Computed values

Q: What does r²SCAN give for rhombohedral Zr₂CAs (space group R3m, No. 160)?
A: The formation energy from the elements is -1.12 eV/atom.

Task: estimate the PET-OMat-S (machine-learned potential) result for rhombohedral ordered In₀.₂₅Ga₀.₇₅As₀.₂₅Sb₀.₇₅ (space group R3m, No. 160) (-4.5% isotropic strain within the (0001) plane) (remark: without LO-TO splitting).
Answer: highest optical phonon frequency at Γ 243 1/cm

Task: estimate the GGA-PBEsol result for tetragonal Ba₂CaSbBr₂Cl (space group P4/mmm, No. 123).
Answer: lowest optical-branch frequency at the BZ center (negative for an imaginary mode) -56.01 1/cm

Q: What does r2SCAN+D3(BJ) give for rhombohedral ordered TlGaS₁.₅Se₀.₅ (space group R3m, No. 160)?
A: The volume per atom is 25.3 Å³/atom.

Q: What does HSE give for HgTe (space group F-43m) (+2% uniaxial strain along [111])?
A: The volume per atom is 35.8 Å³/atom.
Measurements on unstrained HgTe (F-43m) find a volume of 33.70 Å³/atom (diffraction).

Task: estimate the SevenNet-0 (machine-learned potential) result for MgCdZn3Te5 (space group R3m) (remark: without LO-TO splitting).
Answer: highest optical phonon frequency at Γ 264 1/cm

Q: What does r²SCAN give for orthorhombic ordered Hf₀.₅Ti₀.₅N (space group Pmma, No. 51) (same cell size and shape as HfMoN₂)?
A: The electron-phonon coupling constant λ is 0.690 and the electron mean free path λ (300 K) is 3.516 nm.

Task: estimate the HSE result for β-Y2Si2O7 (space group C2/m) (+2% biaxial strain in the (001) plane).
Answer: theoretical lowest direct band-gap energy E_dir 6.361 eV

Q: What does HSE give for orthorhombic ordered In₀.₈Al₀.₂Sb (space group Imm2, No. 44)?
A: The theoretical band-gap energy is 0.60 eV.

Task: estimate the HSEsol result for rhombohedral ordered MgSe₀.₅Te₀.₅ (space group R-3m, No. 166) (-2.4% isotropic strain within the (0001) plane).
Answer: theoretical lowest direct band-gap energy E_dir 2.016 eV

Q: What does r²SCAN give for orthorhombic ordered ZnS₀.₄Te₀.₆ (space group Imm2, No. 44)?
A: The harmonic mean of the directional hole effective masses is 0.373 mₑ.

Task: estimate the GGA-PBEsol result for tetragonal MgSc₂ZrO (space group P4/mmm, No. 123).
Answer: volume per atom 17.5 Å³/atom

Task: estimate the r2SCAN+SOC result for tetragonal RhAu (space group I4₁/amd, No. 141) (same cell size and shape as RhPt).
Answer: density of electronic states g(E) within roughly 0.2 eV on either side of the Fermi level 0.743 states/eV per atom, max. atomic spin moment ms 0.935 μB and max. abs. orbital moment on a single atom 0.037 μB

Task: estimate the r²SCAN result for OsNi5 (space group Cmmm).
Answer: formation energy from the elements 0.14 eV/atom

Q: What does GGA-PBEsol give for tetragonal CuGa₃P₂S₂ (space group P-4m2, No. 115) (remark: doubtful)?
A: The static dielectric constant κ is 12.3.

Q: What does r²SCAN give for monoclinic MnHgCl₂ (space group C2/m, No. 12) (remark: doubtful)?
A: The electron effective mass is 2.16 mₑ.

Q: What does GGA-PBEsol give for orthorhombic RuRh₃Au₄ (space group C222, No. 21)?
A: The volume per atom is 15.2 Å³/atom.

Task: estimate the r2SCAN+D3(BJ) result for Pt5Ag3 (space group R-3m).
Answer: density of electronic states g(E) within roughly 0.2 eV on either side of the Fermi level 0.630 states/eV per atom

Task: estimate the optB88-vdW result for orthorhombic W₂MoSi₆ (space group Fmmm, No. 69).
Answer: density of electronic states g(E) within roughly 0.2 eV on either side of the Fermi level 0.076 states/eV per atom

Task: estimate the PET-OMat-S (machine-learned potential) result for rhombohedral Li₂CdPbBr₆ (space group R3, No. 146).
Answer: volume per atom 28.9 Å³/atom

Q: What does HSEsol give for rhombohedral ordered Mg₀.₂₅Zn₀.₇₅Se₀.₂₅Te₀.₇₅ (space group R3m, No. 160)?
A: The theoretical band-gap energy is 2.19 eV.

Task: estimate the r²SCAN result for NaCl-type MgSe (remark: without LO-TO splitting).
Answer: highest optical phonon frequency at Γ 184 1/cm

Q: What does r²SCAN give for tetragonal AuCuAl₂Se₄ (space group I-4, No. 82) (under +1.12% shear between [100] and [001])?
A: The total energy per atom referenced to zero strain is 0.121 meV atom⁻¹ and the stress in shear is 0.152 GPa.

Q: What does r2SCAN+D3(BJ) give for tetragonal O (space group P4₂/mnm, No. 136)?
A: The density ρ is 1.480 g/cm3.
Experimentally, O (solid) has a density of 1.568 g/cm³ (0 K).

Task: estimate the GGA-PBEsol result for tetragonal SiS₂ (-0.8% isotropic strain within the (001) plane).
Answer: volume per atom 21.5 Å³/atom
Experiment gives unstrained SiS2 (I-42d) a volume of 21.34 Å³/atom (diffraction).

Task: estimate the PET-MAD-S 1.6 (machine-learned potential) result for GaSeS (space group Pmna).
Answer: volume per atom 24.1 Å³/atom

Task: estimate the r²SCAN result for tetragonal HfZrN₂O (space group I4mm, No. 107) (external pressure of 9 GPa).
Answer: volume per atom 16.7 Å³/atom

Task: estimate the GGA-PBEsol result for Cd7HgSe8 (space group P3m1).
Answer: volume per atom 28.2 Å³/atom

Task: estimate the GFN1-xTB (tight binding) result for rhombohedral ordered Ga₀.₈Al₀.₂P₀.₄As₀.₆ (space group R3m, No. 160) (+3% isotropic strain within the (0001) plane).
Answer: lowest optical-branch frequency at the BZ center (negative for an imaginary mode) 39.93 1/cm

Task: estimate the TM result for triclinic CdGaAlSTeSe₂ (space group P1, No. 1).
Answer: electron effective mass 0.21 mₑ

Task: estimate the r²SCAN result for hexagonal MnCuGa (space group P6₃/mmc, No. 194).
Answer: formation energy from the elements -0.19 eV/atom

Task: estimate the GGA-PBEsol result for tetragonal YHfAl (space group P4/nmm, No. 129).
Answer: c33 113.1 GPa, c44 25.58 GPa, directionally averaged bare plasma frequency 2.716 eV, in-plane Drude plasma frequency 2.763 eV, intraband plasma frequency ωp (E ∥ c) 2.620 eV and product of resistivity and electron mean free path, averaged over directions 18.84 10⁻¹⁶ Ω m²